First-principles data

HSE06@PBE predicts that the (112̄0) face of rhombohedral CdZnSeTe (space group R3m) (4.4 Å slab) has a calculated band gap of 2.84 eV. HSE06@PBE predicts that the (112̄0) face of rhombohedral NaBiSSe (space group R3m) (6.1 Å slab) has a calculated band gap of 1.27 eV. Measurements on AlSb (F-43m) find a band gap of 1.62 eV (300 K). SCAN gives AlSb (aluminum antimonide) a calculated band gap of 1.39 eV. HSEsol predicts that the (112̄0) face of O3-type NaCrS₂ (8.8 Å slab) has a calculated band gap of 1.20 eV. DFT-LDA gives the (110) face of cubic Fe-Mn compound FeMn (space group Pm3̄m) (5.9 Å slab) a calculated band gap of 0.00 eV. vdW-DF-C09 gives the (100) face of orthorhombic TiWO₅ (titanium tungsten oxide) (space group Pmn2₁) (3.8 Å slab) a calculated band gap of 2.62 eV. In the lab, GaAl3O6 (alloy, R-3c) shows a band gap of 7.88 eV (film, XPS energy-loss onset). DFT (PBEsol) predicts that rhombohedral GaAl₃O₆ (gallium aluminum oxide) (space group R3̄) has a calculated band gap of 4.79 eV. DFT-LDA gives a (112̄0) slab of In₂SbBi (t_film ≈ 7 Å, surface ∥ parent {110}_cubic, outermost Bi → P) a calculated band gap of 0.37 eV. LAK predicts that the (110) face of orthorhombic GeSiO₄ (space group C222₁) (15.0 Å slab) has a calculated band gap of 5.01 eV. vdW-DF-cx gives AgCrSeTe (space group R3m) a calculated band gap of 0.00 eV. PBE+D3(BJ) gives a 2D slab of monoclinic CoNiO₄ (cobalt nickel oxide) (space group P2/m) (layer count 1) a calculated band gap of 0.00 eV. HSE06 hybrid DFT gives the (0001) surface of GdCl3 (space group P63/m) (8.1 Å film) a calculated band gap of 6.35 eV.